Calculated properties

TaWMo3P5 [P3m1], -1.6% biaxial strain in the (10-10) plane / DFT-PBEsol / volume: 14.2 Å³/atom
Cs2Ni3P2I2 [Fmm2], +0.5% biaxial strain in the (100) plane / PET-OMAD-S (machine-learned potential) / volume: 28.6 Å³/atom
Ti₈Li₃O₁₆ [P4̄m2], +3% uniaxial strain along [001] / GFN1-xTB (tight binding) / volume: 8.7 Å³/atom
defect chalcopyrite zinc gallium telluride [I4̄] / DFT-PBE / volume: 31.4 Å³/atom
Sn₂CuAuNi₄ [Amm2] / DFT-PBEsol / volume: 13.6 Å³/atom
BiNbLi₂O₆ [R3], -0.5% biaxial strain in the (0001) plane / DFT-PBEsol / volume: 11.7 Å³/atom
GaAlAs₂ [P3m1] / DFT-PBE / volume: 23.7 Å³/atom
SnGeSi₄ [P3m1] / PET-MAD-S 1.6 (machine-learned potential) / volume: 22.8 Å³/atom
nickel monosulfide (NiS) [Fm3̄m] / MACE-MPA-0 (machine-learned potential) / volume: 13.3 Å³/atom; vs measured: NiS (R3m): volume 14.02 Å³/atom (diffraction)
AlGa₅N₆ [Cm], +1.5% biaxial strain in the (001) plane / PET-OMAD-S+D3(BJ) (machine-learned potential) / volume: 11.2 Å³/atom
Al₂AsSb [R3m], -1% biaxial strain in the (11-20) plane / DFT (LDA) / volume: 25.2 Å³/atom
ZrGeSi₂O₈ [P3], at 4 GPa / rigid-ion Morse (force field) / volume: 18.3 Å³/atom
InRe₆GeC₂ [P4/mmm] / DFT-PBEsol / volume: 13.7 Å³/atom
CuCdO₂ [P4/mmm] / AM05 / volume: 11.3 Å³/atom
VWO5 [Pmn21], -1.2% biaxial strain in the (001) plane / DFT-r2SCAN / volume: 12.7 Å³/atom
Al₂LuYO₆ [I4̄2m] / DFT-PBE / volume: 10.2 Å³/atom